First-principles data

Task: estimate the HSE06+D3 result for Te<sub>2</sub>ICl (#12).
Answer: volume 32 Å³/atom

Task: estimate the DFT (r2SCAN) result for LiPdSi (F-43m).
Answer: volume 16 Å³/atom

Task: estimate the DFT (r2SCAN) result for Li<sub>2</sub>ZnAlSi<sub>2</sub> (#115).
Answer: volume 17 Å³/atom

Q: What does hybrid DFT (HSE06) give for PbAs<sub>2</sub>O<sub>6</sub> (#162)?
A: The volume is 13 Å³/atom.

Q: What does DFT (r2SCAN) give for cubic rubidium sulfide?
A: The volume is 39 Å³/atom.
In experiments on Rb2S (Fm-3m), the volume is 37.31 Å³/atom (diffraction).

Q: What does r²SCAN+rVV10 give for Ba(OCN)I (#62)?
A: The volume is 23 Å³/atom.
In the lab, Ba(OCN)I (Pnma) shows a volume of 23.53 Å³/atom (298 K, diffraction).

Q: What does DFT (r2SCAN) give for BaAgPb (#187)?
A: The volume is 33 Å³/atom.

Q: What does DFT (PBEsol) give for Sr<sub>2</sub>RhPtH<sub>6</sub> (#225)?
A: The volume is 11 Å³/atom.